First-principles data

We ran r2SCAN on LiSrP (lithium strontium phosphide) [P-6m2] and found that its calculated minimum direct band gap is 1.51 eV. We ran r²SCAN+U on Ba2CuCr2F14 (barium copper chromium fluoride) [C2/c] and found that its calculated minimum direct band gap is 1.33 eV. When CsOH·2H2O [Pca21] is calculated with HSE06, the calculated minimum direct band gap is 6.45 eV and the calculated band-gap energy (incl. SOC) is 6.43 eV. We ran HSE06 on PbPaVO5 (lead protactinium vanadium oxide) [C2/c] and found that its calculated minimum direct band gap is 2.05 eV and its calculated band-gap energy (incl. SOC) is 1.93 eV. We ran HSE06 on C14H14MnN2O5S2 [C2/c] and found that its calculated minimum direct band gap is 3.43 eV. When Y3TaO7 [P-1] is calculated with HSE06, the calculated minimum direct band gap is 5.26 eV, the calculated band-gap energy (incl. SOC) is 5.19 eV and the calculated E_g^dir (with SOC) is 5.19 eV. We ran HSE06 on Ba2OBr2 [Ibam] and found that its calculated minimum direct band gap is 4.59 eV and its calculated band-gap energy (incl. SOC) is 4.41 eV. We ran HSE06 on ScSe2Br2 [P-1] and found that its calculated minimum direct band gap is 2.06 eV and its calculated band-gap energy (incl. SOC) is 1.88 eV. We ran r²SCAN+rVV10 on C10H28ClN5O11S [C2] and found that its calculated minimum direct band gap is 4.04 eV. We ran HSE06 on MgFe2(PO4)2(OH)2·8H2O [P-1] and found that its calculated minimum direct band gap is 3.84 eV. We ran HSE06 on Cs6OCl4 [R-3c] and found that its calculated minimum direct band gap is 3.36 eV and its calculated band-gap energy (incl. SOC) is 3.36 eV. We ran HSE06 on C14H19N2O2 [Cc] and found that its calculated minimum direct band gap is 3.91 eV. We ran HSE06 on Tl2BiInCl6 (thallium bismuth indium chloride) [R3] and found that its calculated minimum direct band gap is 3.27 eV, its calculated band-gap energy (incl. SOC) is 2.04 eV and its calculated E_g^dir (with SOC) is 2.09 eV. In the lab, BN (P63/mmc) shows a band gap of 6.0 eV (hexagonal (α-BN), approximate). In the lab, BN (hexagonal layered, P63/mmc) shows a smallest direct gap of 6.36 eV (film, 300 K, photocurrent excitation spectroscopy). When BN [P63/mmc] is calculated with HSE06, the calculated minimum direct band gap is 5.42 eV and the calculated band-gap energy (incl. SOC) is 4.76 eV. When NbTl2OF5 [I4mm] is calculated with HSE06, the calculated minimum direct band gap is 5.00 eV, the calculated band-gap energy (incl. SOC) is 4.76 eV and the calculated E_g^dir (with SOC) is 4.97 eV. When CsRbSnTe2Se [C2/m] is calculated with r²SCAN+rVV10, the calculated minimum direct band gap is 1.23 eV and the calculated band-gap energy (incl. SOC) is 1.02 eV. We ran r2SCAN on BaCaYSbO6 [F-43m] and found that its calculated minimum direct band gap is 4.45 eV and its calculated band-gap energy (incl. SOC) is 4.45 eV. We ran HSE06 on Rb2K3AgBr6 [C2/m] and found that its calculated minimum direct band gap is 4.35 eV and its calculated band-gap energy (incl. SOC) is 4.24 eV. When 6H-perovskite Ru2ErBa3O9 is calculated with HSE06 (remark: 4f levels left out), the calculated minimum direct band gap is 1.69 eV. When InTaF6 (indium tantalum fluoride) [R-3m] is calculated with HSE06, the calculated minimum direct band gap is 4.92 eV, the calculated band-gap energy (incl. SOC) is 4.74 eV and the calculated E_g^dir (with SOC) is 4.79 eV. We ran HSE06 on AlCaNaSi2O7 [P21] and found that its calculated minimum direct band gap is 6.74 eV and its calculated band-gap energy (incl. SOC) is 6.49 eV. When SrCuIrO5 [C2/c] is calculated with HSE06, the calculated minimum direct band gap is 1.12 eV. In experiments on NdCuO2 (R-3m), the optical gap is 3.14 eV (powder). When NdCuO2 (neodymium copper oxide) [R-3m] is calculated with HSE06 (remark: 4f levels left out), the calculated minimum direct band gap is 3.84 eV. We ran r2SCAN on KSr2IrH8 [P-3m1] and found that its calculated minimum direct band gap is 3.34 eV and its calculated band-gap energy (incl. SOC) is 2.32 eV.